| compound | symmetry | case | theory | remark | result | experimental value |
|---|---|---|---|---|---|---|
| Zr3Sn | Fm-3m | +1.5% uniaxial strain along [111] | PBE+SOC | - | density of states within about 0.2 eV of the Fermi level 1.461 states/eV per atom; mean Fermi velocity 2.173 10⁵ m/s | - |
| W2CoB2 | Immm | -1% uniaxial strain along [100] | DFT (PBEsol) | - | lattice constant a 3.132 Å; lattice constant b 4.542 Å; lattice constant c 7.071 Å; density 14.80 g/cm³; mean distance to the nearest neighbour 2.088 Å; shortest distance from B to its first shell of neighbours 1.877 Å | W2CoB2 (Immm): a = 3.177 Å (quoted experimental cell, on the paper's own axes) |
| Ca2NiWO6 | Fm-3m | - | MACE-MPA-0 (machine-learned potential) | without LO-TO splitting | highest zone-center phonon frequency 902 cm-1 | - |
| CaMn3O7 | R-3 | - | PBE+U | - | formation energy -2.16 eV/atom | - |
| γ′-AlNi3 | Pm-3m | on the lattice of MnNi3 | DFT (PBEsol) | - | density of states within about 0.2 eV of the Fermi level 0.899 states/eV per atom; spin polarisation near the Fermi level -37.66 %; largest spin moment on one atom 0.235 μB; Drude plasma energy (mean over directions) 4.428 eV; resistivity times mean free path, ρλ (mean over directions) 9.408 10⁻¹⁶ Ω m² | unstrained AlNi3 (cubic Cu3Au type (L1_2), Pm-3m): ordered moment = 0.075 μB (for Ni, magnetisation) |
| alpha-Si3N4 | - | -1.5% biaxial strain in the (11-20) plane | GFN1-xTB (tight binding) | doubtful | hole mass (harmonic mean over directions) 2.351 m_e | - |
| HfTeF2 | P4/mmm | +2% biaxial strain in the (001) plane, other dimensions held | DFT (PBEsol) | - | computed smallest direct gap 0.264 eV | - |
| CsSnClI2 | Pmmm | - | PET-MAD-S 1.6 (machine-learned potential) | - | formation energy -1.32 eV/atom | - |